Compound & Symmetry & Method & Magnetic moment [μB per atom] & experiment \\
\hline
Mn₁₄CoRu & Cmmm, #65 & DFT-r2SCAN & 0.55 & - \\
TlCoTaS₃ & P2₁/m, #11 & DFT-r2SCAN & 0.20 & - \\
EuPd2 & Fd-3m & DFT-r2SCAN & 2.35 & net moment = 2.33 μB/atom (by magnetisation measurements, on a single crystal) \\
K₂ScPuTe₄ & P2/m, #10 & r2SCAN+rVV10 & 0.00 & - \\
K6Na2MnW6O24·12H2O & R-3m & r2SCAN+U & 0.04 & - \\
Cu(IO₃)₂ & P2₁/m, #11 & r2SCAN+rVV10 & 0.11 & - \\
AcVOSe₂ & C2/m, #12 & DFT-r2SCAN & 0.40 & - \\
Am₃Si₄ & Immm, #71 & DFT-r2SCAN & 1.12 & - \\
Tl₃Pb₂US₆ & C2/m, #12 & r2SCAN+rVV10 & 0.00 & - \\
Cs3RuBr7 & P4/mbm & r2SCAN+rVV10 & 0.00 & - \\
Eu2ClF3 & P-4m2 & DFT-r2SCAN & 2.33 & - \\
Sc₅Si₃ & I4/mcm, #140 & DFT-r2SCAN & 0.14 & - \\
PbEuTe₂ & P4/mmm, #123 & r2SCAN+rVV10 & 0.00 & - \\
Ac₂HgIO₈ & C2/m, #12 & DFT-r2SCAN & 0.08 & - \\
Pb₅MnS₆ & C2/m, #12 & r2SCAN+rVV10 & 0.00 & - \\
NiTiO3 & P1 & r2SCAN+U & 0.00 & NiTiO3 (R-3): saturation moment per atom = 0.446 μB (in a saturating field, 1.5 K, pulsed-field magnetisation) \\